{"formula": "monoclinic PbSn3O4", "sg": "Cm, #8", "xc": "PBE0@PBE", "calculated smallest direct gap [eV]": 2.965}
{"formula": "hexagonal Al2TeSe", "sg": "P63mc, #186", "xc": "r2SCAN+D3(BJ)", "volumetric mass density [g/cm³]": 3.861, "average nearest-neighbor distance ⟨dNN⟩ [Å]": 2.544, "unit-cell edge length a [Å]": 3.912, "cell length c [Å]": 16.91, "average nearest-neighbor distance at the 4-coordinate Al site [Å]": 2.560}
{"formula": "rhombohedral MoSeTe", "sg": "R3m, #160", "case": "+4.5% [1-100]/[0001] shear strain", "xc": "PBE0@PBE", "calculated Eg [eV]": 1.56}
{"formula": "monoclinic MnFe2", "sg": "C2/m, #12", "case": "-2.4% equibiaxial strain in (010), other strain components zero", "xc": "MACE-MPA-0 (machine-learned potential)", "strain energy Es [meV/atom]": 15.22, "average in-plane stress (σxx + σyy)/2 (tensile > 0) [GPa]": -11.23}
{"formula": "β-tin", "lab value": "highest zone-centre phonon = 126.6 cm⁻¹ (β-Sn, Γ5 mode, zero-pressure value of fit to pressure data, Raman spectroscopy)", "xc": "PBEsol", "remark": "without LO-TO splitting", "highest-frequency Γ mode without LO–TO splitting [1/cm]": 139}
{"formula": "ReSeTe", "sg": "P3m1", "xc": "PBE+D3(BJ)", "net magnetization [Bohr magnetons per atom]": 0.03}
{"formula": "trigonal zinc germanium nitride (ZnGeN2)", "sg": "P3m1, #156", "case": "biaxially strained by +1.6% in the (10-10) plane", "lab value": "unstrained ZnGeN2 (Pna21): volume = 11.40 Å³/atom (diffraction)", "xc": "PBE", "cell volume per atom [Å³ per atom]": 12.2}
{"formula": "InGa4P3As2", "sg": "R3m", "case": "+3% uniaxial strain along [0001]", "xc": "PBE", "⟨ε⊥⟩ [%]": -0.509}
{"formula": "hexagonal ZrTi2", "sg": "P6/mmm, #191", "case": "biaxially strained by +1% in the (0001) plane", "xc": "EAM (force field)", "lowest zone-center optical phonon frequency (negative if imaginary) [1/cm]": -60.66}
{"formula": "monoclinic lithium hafnate (Li2HfO3)", "sg": "C2/m, #12", "lab value": "Li2HfO3 (Cc): density = 6.54 g/cm³ (directly measured, not X-ray density)", "xc": "LDA", "volumetric mass density [g/cm³]": 6.919, "average nearest-neighbor distance ⟨dNN⟩ [Å]": 2.072, "unit-cell edge length a [Å]": 5.294, "lattice parameter b [Å]": 9.107, "cell length c [Å]": 5.111, "β (conventional cell) [°]": 110.5}
{"formula": "2H delafossite copper aluminum oxide", "case": "at a pressure of 15 GPa", "xc": "GW (G₀W₀@PBEsol)", "calculated Eg [eV]": 3.22}
{"formula": "monoclinic Cs2PdI2F4", "sg": "C2/m, #12", "case": "biaxially strained by +1.2% in the (010) plane", "xc": "PBE", "unit-cell edge length a [Å]": 11.01, "lattice parameter b [Å]": 7.360, "cell length c [Å]": 8.925, "volumetric mass density [g/cm³]": 3.981, "average nearest-neighbor distance ⟨dNN⟩ [Å]": 2.406, "shortest I–X distance (X in the first shell) [Å]": 2.868}
{"formula": "tetragonal AgTlTe2", "sg": "I-4m2, #119", "xc": "PBEsol", "average Fermi velocity [10⁵ m/s]": 8.517}
{"formula": "orthorhombic SrHf7", "sg": "Pmm2, #25", "xc": "SevenNet-0 (machine-learned potential)", "remark": "doubtful: it relaxed to a cell whose proportions differ from the given one's by over 8%", "cell volume per atom [Å³ per atom]": 24.7}
{"formula": "TaMo3S7Te", "sg": "Cm", "case": "-1% biaxial strain in the (100) plane", "xc": "r2SCAN+rVV10", "remark": "doubtful", "density of states within about 0.4 eV of the Fermi energy [states/eV per atom]": 0.245}
{"formula": "rhombohedral LiAgCl2", "sg": "R3m, #160", "xc": "PBEsol", "compression modulus [GPa]": 28}
{"formula": "rhombohedral Li4PdCdGa2", "sg": "R3m, #160", "xc": "PET-OMAD-S (machine-learned potential)", "remark": "without LO-TO splitting", "highest-frequency Γ mode without LO–TO splitting [1/cm]": 393}
{"formula": "tetragonal FePt3", "sg": "P4/mmm, #123", "case": "biaxially strained by +0.75% in the (001) plane", "lab value": "unstrained FePt3 (Cu3Au type, Pm-3m): ordered moment = 3.3 μB (for Fe, 0 K, saturation moment)", "xc": "PBE", "density of states within about 0.4 eV of the Fermi energy [states/eV per atom]": 0.950, "largest local magnetic moment (spin contribution) [μ_B]": 3.256}
{"formula": "B2 nitinol", "case": "at a pressure of 7.5 GPa", "lab value": "TiNi (P21/m) at ambient pressure: volume = 13.73 Å³/atom (diffraction)", "xc": "WC", "cell volume per atom [Å³ per atom]": 12.6}
{"formula": "orthorhombic titanium(III) oxychloride (TiOCl)", "sg": "Pmmn, #59", "case": "biaxially strained by +3% in the (001) plane", "xc": "r2SCAN", "density of states within about 0.2 eV of the Fermi energy [states/eV per atom]": 0.528}
{"formula": "monoclinic MnFeGe2", "sg": "P21, #4", "case": "uniaxially strained by -1.6% along [100]", "xc": "r2SCAN", "net magnetization [Bohr magnetons per atom]": 1.07}
{"formula": "cubic FeIrPd2", "sg": "Fm-3m, #225", "xc": "PBEsol", "calculated Eg [eV]": 0.00}
{"formula": "Cu2GaAlO4", "sg": "P-3m1", "xc": "WC", "calculated smallest direct gap [eV]": 2.109}
{"formula": "cubic SrNbO3", "xc": "PBEsol", "compression modulus [GPa]": 190}
{"formula": "trigonal W2Se3Te", "sg": "P3m1, #156", "xc": "PBE+D3(BJ)", "cell volume per atom [Å³ per atom]": 20.9}
{"formula": "orthorhombic SbGaAlP3", "sg": "Imm2, #44", "xc": "PBEsol", "density of states within about 0.2 eV of the Fermi energy [states/eV per atom]": 0.390}
{"formula": "orthorhombic sodium tantalate", "sg": "Pnma, #62", "case": "at a pressure of 4 GPa", "lab value": "NaTaO3 (Pnma) at ambient pressure: volume = 11.74 Å³/atom (diffraction)", "xc": "PBEsol", "cell volume per atom [Å³ per atom]": 11.4}
{"formula": "trigonal VW7N8", "sg": "P3m1, #156", "xc": "optB88-vdW", "density of states within about 0.4 eV of the Fermi energy [states/eV per atom]": 0.423}
{"formula": "zincblende indium phosphide", "lab value": "shear modulus = 34 GPa, Young's modulus = 93.8 GPa (zincblende, isotropic polycrystal average), C11 = 102.2 GPa (single crystal, 298 K), C12 = 56.1 GPa (298 K), C44 = 45.6 GPa (zincblende, 300 K), Poisson's ratio = 0.292 (isotropic average of measured elastic constants)", "xc": "GFN1-xTB (tight binding)", "G_Hill [GPa]": 25.84, "VRH Young's modulus [GPa]": 68.79, "second-order elastic constant C11 [GPa]": 91.08, "second-order elastic constant C12 [GPa]": 56.28, "second-order elastic constant C44 [GPa]": 33.69, "Poisson's ratio (Voigt–Reuss–Hill average)": 0.331}
{"formula": "rhombohedral Ga2TeSe", "sg": "R3m, #160", "case": "uniaxially strained by +1.5% along [1-100]", "xc": "PBE+D3(BJ)", "unit-cell edge length a [Å]": 3.980, "cell length c [Å]": 24.19, "volumetric mass density [g/cm³]": 5.242, "average nearest-neighbor distance ⟨dNN⟩ [Å]": 2.514, "shortest Te–X distance (X in the first shell) [Å]": 2.639, "longest Te bond length in the first coordination shell [Å]": 2.646}
{"formula": "α-gallium phosphate", "sg": "P3121, #152", "case": "+2.4% equibiaxial strain in (0001), other strain components zero", "xc": "LDA", "remark": "doubtful", "reciprocal of the direction-averaged inverse hole effective mass [m_0]": 5.186}
{"formula": "hcp Ru", "sg": "P63/mmc", "case": "+1.5% biaxial strain in the (0001) plane", "xc": "optB86b-vdW", "lowest zone-center optical phonon frequency (negative if imaginary) [1/cm]": 191.1}